First-principles data

K₂Nb₃SbO₁₁ (P1̄) by r²SCAN -> volume per atom 12 Å³ per atom
NiScSe (P-3m1) by r2SCAN+rVV10 -> volume per atom 21 Å³ per atom
terbium titanium vanadium nitride (TbTiVN₄) (P2₁2₁2₁) by r²SCAN -> volume per atom 13 Å³ per atom
Ge₃O₅ (P2₁/c) by r²SCAN -> volume per atom 11 Å³ per atom
nickel titanium niobium nitride (NiTi₂NbN₅) (Cmcm) by r²SCAN -> volume per atom 10 Å³ per atom
ZnGe₂(NH₃)₂(CH₃)₂SeS₃ (P1) by HSE -> volume per atom 14 Å³ per atom
magnesium hafnium boride (Mg₃Hf₅B₈) (P6̄m2) by r²SCAN -> volume per atom 13 Å³ per atom
niobium iron carbide (NbFeC₂) (R3̄m) by r²SCAN -> volume per atom 10 Å³ per atom
potassium titanium fluoride (KTiF₄) (Pnma) by r2SCAN+U -> volume per atom 15 Å³ per atom
Y₅SiP₃ (R3m) by HSE -> volume per atom 25 Å³ per atom
magnesium indium nitride (Mg₃InN₃) (Ima2) by r²SCAN -> volume per atom 13 Å³ per atom
Rh(BF₄)F₂ (C2/m) by r²SCAN -> volume per atom 13 Å³ per atom
Mn-Au-Zn compound MnAu₆Zn (Cmcm) by r²SCAN -> volume per atom 17 Å³ per atom
zinc tin phosphide (Pna2₁) by r²SCAN -> volume per atom 23 Å³ per atom
Cs3NiCl5 (I4/mcm) by r2SCAN+U+rVV10 -> volume per atom 33 Å³ per atom
lithium tin arsenide (LiSn₂As₂) (R3̄m) by rev-vdW-DF2 -> volume per atom 24 Å³ per atom
indium titanium ruthenium oxide (InTi₂RuO₅) (Cmcm) by r2SCAN+U -> volume per atom 13 Å³ per atom
CaCu₃Ni₂W₂O₁₂ (Pn3̄) by r²SCAN -> volume per atom 10 Å³ per atom
manganese nickel aluminum boride (Mn₄Ni₉Al₃B₂) (R3̄m) by r²SCAN -> volume per atom 11 Å³ per atom
thallium ytterbium zinc chloride (TlYbZnCl₇) (P1̄) by r²SCAN -> volume per atom 30 Å³ per atom
calcium yttrium silver oxide (CaY₂Ag₂O₅) (Immm) by r²SCAN -> volume per atom 15 Å³ per atom
GdV (Pm-3m) by r²SCAN -> volume per atom 24 Å³ per atom
cobalt tantalum oxide (CoTa₂O₇) (P1̄) by r2SCAN+U+rVV10 -> volume per atom 11 Å³ per atom
manganese cobalt phosphide (MnCoP) (Pnma) by r²SCAN -> volume per atom 11 Å³ per atom [observed: volume = 11.64 Å³/atom (diffraction)]
Nb-V-Mn compound Nb₄V₃Mn₁₁ (P3̄m1) by GGA-PBEsol -> volume per atom 12 Å³ per atom
copper indium antimonide (Cu₃In₂Sb₄) (P3) by r2SCAN+rVV10 -> volume per atom 26 Å³ per atom
Mg-Ru-In compound Mg₃Ru₂In₅ (C2/m), NM calculation by r²SCAN -> volume per atom 24 Å³ per atom
Al2SnSi2 (Pmm2) by r²SCAN -> volume per atom 21 Å³ per atom
high-pressure rhombohedral potassium chlorate by r²SCAN -> volume per atom 16 Å³ per atom [observed: KClO3 (P21/m): volume = 17.05 Å³/atom (diffraction)]
YIn2N3 (Cmc21) by r2SCAN+rVV10 -> volume per atom 16 Å³ per atom
gallium bismuthide (Pnnm) by r2SCAN+rVV10 -> volume per atom 31 Å³ per atom
W-Co-Al compound W₃Co₂Al (P4/mmm) by r²SCAN -> volume per atom 14 Å³ per atom